DFT (PBE) gives the niobium titanium oxide NbTi$_3$O$_8$ (No. 12) a cell volume per atom of 11.0 Å3/atom.
DFT-LDA gives Os (P63/mmc) (+2.25% biaxial strain in the (0001) plane) a cell volume per atom of 14.0 Å3/atom. In experiments on unstrained Os (P63/mmc), the volume is 13.98 Å³/atom (diffraction).
DFT (PBEsol) gives ordered MgIn$_{0.5}$Ga$_{1.5}$O$_4$ (No. 166) (ε$_{biax}$ = +0.8% in the (0001) plane) a calculated direct gap E$_g$,dir of 2.578 eV.
MACE-MPA-0 (machine-learned potential) gives BaZn$_2$PAs (No. 156) a shear modulus (VRH average) of 28.97 GPa, an E$_{VRH}$ of 74.52 GPa, a C$_{11}$ of 101.1 GPa, a C$_{12}$ of 31.84 GPa, a C$_{13}$ of 38.84 GPa and a C$_{33}$ of 102.1 GPa.
PET-OMat-S (machine-learned potential) predicts that YSbGa$_4$Al$_2$N$_8$ (No. 119) has a C$_{11}$ of 13.24 GPa, a C$_{12}$ of 292.3 GPa, a C$_{13}$ of 110.0 GPa, a C$_{33}$ of 185.4 GPa and a C$_{44}$ of -18.81 GPa.
DFT (PBEsol) gives MnMoCN (No. 187) an E$_f$ of -0.29 eV per atom.
r2SCAN+D3(BJ) gives ordered In$_{0.25}$Ga$_{0.75}$S (No. 156) a calculated band gap of 1.70 eV.
DFT (PBEsol) predicts that ordered In$_{0.625}$Ga$_{0.375}$Te (No. 5) (ε$_{biax}$ = -0.8% in the (100) plane) has a strain energy per atom of 0.959 meV per atom and a mean in-plane normal stress in the tension-positive convention of -0.514 GPa.
DFT (PBEsol) gives ordered Sn$_{0.25}$Si$_{0.75}$ (No. 42) (uniaxially strained by +2% along [001]) (remark: without LO-TO splitting) a highest phonon wavenumber at q = 0 (without LO–TO splitting) of 472 cm-1.
DFT (PBEsol) gives δ-MoN (No. 186) ([0001], [1$\bar{1}$00] shear strain component = +2.25%) a nearest-neighbor distance averaged over all atoms of 2.122 Å, a minimum first-shell distance around Mo of 2.097 Å and a longest Mo–neighbour distance in the first coordination sphere of 2.237 Å.
PBE+D3(BJ) gives the zirconium selenide ZrSe$_2$ (No. 164) a cell volume per atom of 24.3 Å3/atom.
DFT (PBEsol) gives AsAlNSb (No. 160) (fixed InAlNSb cell) a basal-plane resistivity scaling figure of merit (ρ$_{0λ}$) of 14.66 10⁻¹⁶ Ω m² and a c-axis resistivity scaling figure of merit (ρ$_{0λ}$) of 13.12 10⁻¹⁶ Ω m².
DFT (r2SCAN) gives Co2ZrSnH6 (Amm2) (spins ferromagnetic) (remark: doubtful) a largest on-site spin moment of 1.410 μ_B.
DFT (PBE) predicts that GaVCGe (P3m1) has a net spin moment of 0.13 μB/atom.
DFT (r2SCAN) gives hcp Co (No. 194) a cell volume per atom of 10.6 Å3/atom. Experimentally, Co (P63/mmc) has a volume of 11.07 Å³/atom (diffraction).
DFT (PBE) gives the hafnium zirconium tin oxide HfZr$_2$SnO$_8$ (No. 21) an E$_f$ of -2.93 eV per atom.
DFT (PBEsol) gives intermetallic KAl$_2$Ga (No. 216) a bulk modulus K of 39 GPa.
SCAN predicts that HfCoCuAl (Pmm2) (on the lattice of TiCoCuAl) has a calculated band gap of 0.00 eV.
GW (G0W0@PBE) predicts that Na3OI (Pm-3m) (+2.4% biaxial strain in the (001) plane) has a calculated direct gap E$_g$,dir of 3.021 eV.
DFT (PBEsol) gives an isolated sheet of W$_2$MoS$_4$Se$_2$ (+1% in-plane biaxial strain) a strain energy per atom of 2.807 meV per atom and an avg. in-plane σ$_{2D}$ (tension > 0) of 1.624 N/m.
DFT (PBEsol) gives intermetallic PtNi$_3$Al$_4$ (No. 123) a lattice constant a of 2.880 Å, a lattice constant c of 11.95 Å, a ρ of 8.030 g/cm3 and a nearest-neighbor distance averaged over all atoms of 2.506 Å.
DFT (r2SCAN) gives tetragonal BaFe$_2$As$_2$ (No. 139) (remark: doubtful) an electronic DOS in a window of about ±0.2 eV centered on the Fermi energy of 0.600 states/eV per atom.
DFT (PBE) predicts that CaCdPF (No. 129) has a cell volume per atom of 18.9 Å3/atom.
MACE-MPA-0+D3(BJ) (machine-learned potential) gives ordered AlSe$_{0.5}$S$_{0.5}$ (No. 156) a cell volume per atom of 23.4 Å3/atom.